Computed values

- beta-NiZn [Pm-3m]: MACE-MPA-0 (machine-learned potential) (remark: without LO-TO splitting) highest zone-center phonon frequency 214 cm⁻¹
- NiMnB2P2 [Pm, no. 6], (010)-plane biaxial strain: -1.2%: MACE-MPA-0 (machine-learned potential) energy relative to the unstrained cell 2.627 meV/atom, mean in-plane stress, positive in tension -3.377 GPa
- rutile TiO<sub>2</sub>: DFT-LDA theoretical smallest direct gap 1.783 eV [measured: smallest direct gap = 3.2 eV (rutile)]
- InGaSSe, sheet: MS2 (remark: doubtful) ionization potential 6.52 eV
- wurtzite GaN [P63mc], +1.5% biaxial strain in the (0001) plane: Tersoff (force field) volume 11.6 Å³ per atom [measured: unstrained GaN (P63mc): volume = 11.52 Å³/atom (diffraction)]
- ordered Hf<sub>0.5</sub>Zr<sub>0.5</sub> [P-6m2], +3% biaxial strain in (0001), no Poisson relaxation: DFT (PBE) density of states within about 0.2 eV of the Fermi level 0.922 states/eV per atom, mean Fermi velocity 3.238 10⁵ m/s, energy relative to the unstrained cell 27.87 meV/atom, mean in-plane stress, positive in tension 6.092 GPa
- Sc<sub>2</sub>V<sub>2</sub>PtCu [P4/mmm], 4 GPa: DFT (PBEsol) change in volume -2.900 %
- AuTlS<sub>2</sub> [P3m1]: PBE+D3(BJ) formation energy -0.03 eV per atom
- ordered InAl<sub>0.5</sub>Ga<sub>0.5</sub>O<sub>3</sub> [Cm], +1.5% biaxial strain in (001), no Poisson relaxation: DFT (PBE) (remark: doubtful) hole mass (harmonic mean over directions) 5.825 m_e
- CsPbIBr<sub>2</sub> [P4/mmm]: WC theoretical band gap 1.03 eV
- ordered Ge<sub>0.5</sub>Si<sub>0.5</sub>O<sub>2</sub> [Cmmm], +2% strain applied along the [010] axis: DFT (PBEsol) lowest optical phonon at the zone centre (negative if imaginary) 181.9 cm⁻¹, mean electronic relative permittivity 3.924
- Pb<sub>6</sub>O [P-31c], under biaxial strain of -3% in the (0001) plane: PW91 density of states within about 0.4 eV of the Fermi level 0.426 states/eV per atom
- Ge<sub>2</sub>N<sub>2</sub>O [Cmc2<sub>1</sub>], under biaxial strain of +2.4% in the (100) plane: HSE06@PBE theoretical smallest direct gap 3.713 eV
- CaAgCoAs<sub>2</sub> [I-4m2], under biaxial strain of -1.5% in the (110) plane: DFT (PBEsol) (remark: not the ground state) density of states within about 0.2 eV of the Fermi level 0.694 states/eV per atom, spin polarisation near the Fermi level -45.98 %, largest spin moment on one atom 0.754 μB, energy relative to the unstrained cell 1.876 meV/atom, mean in-plane stress, positive in tension -1.200 GPa
- Bi<sub>2</sub>Te<sub>3</sub>, two-dimensional (2D) nanosheet, biaxial in-plane strain ε = +2.25%: DFT (PBE) energy relative to the unstrained cell 6.119 meV/atom, mean in-plane stress, positive in tension 1.373 N/m
- Zr<sub>3</sub>GeO<sub>8</sub> [Cmmm]: DFT (PBEsol) transverse speed of sound in a polycrystal 4.271 km/s, elastic Debye temperature 622.1 K
- LiBr, two-dimensional (2D) nanosheet: hybrid DFT (HSE06) theoretical band gap 6.54 eV
- Pb<sub>3</sub>Sn<sub>2</sub>Se<sub>2</sub>Te<sub>3</sub> [I4mm]: DFT (PBE) (remark: doubtful: the gap is so narrow that the bands may be inverted) hole mass (harmonic mean over directions) 0.150 m_e
- Pd<sub>3</sub>PtGe<sub>2</sub>Ga<sub>2</sub> [Pm]: SevenNet-l3i5 (machine-learned potential) lowest optical phonon at the zone centre (negative if imaginary) 59.23 cm⁻¹
- FeO [P4<sub>2</sub>/mmc], keeping the CuO lattice: DFT (PBE) mean distance to the nearest neighbour 1.957 Å, mean distance from the Fe site to its 4 nearest neighbours 1.957 Å
- TiC [P6<sub>3</sub>/mmc], under biaxial strain of +2% in the (10-10) plane: DFT (PBE) density of states within about 0.2 eV of the Fermi level 0.116 states/eV per atom
- cubic perovskite NaTaO<sub>3</sub>, 16 GPa: DFT-LDA lattice constant a 3.843 Å, density 7.373 g/cm³, mean distance to the nearest neighbour 2.080 Å, shortest distance from Ta to its first shell of neighbours 1.921 Å, longest distance from Ta to its first shell of neighbours 1.921 Å, change in volume -6.152 % [measured: NaTaO3 (Pnma) at ambient pressure: density = 7.127 g/cm³ (single crystal); NaTaO3 (perovskite, Pm-3m) at ambient pressure: a = 3.88 Å]
- Pb<sub>2</sub>SnHfS<sub>6</sub> [Amm2]: MACE-MPA-0 (machine-learned potential) (remark: doubtful: it relaxed to a cell whose proportions differ from the given one's by over 8%; without LO-TO splitting) highest zone-center phonon frequency 337 cm⁻¹
- Mn<sub>2</sub>BiBr [P3m1]: DFT-LDA theoretical band gap 0.00 eV